Simulation summary

## MgZnO<sub>2</sub> (P4/mmm, tetragonal), ε = -4.5% along [100], all other strain components zero
rSCAN results
calculated electronic band gap: 2.58 eV
lab value: MgZnO2 (alloy, P63mc): band gap = 4.5 eV (film)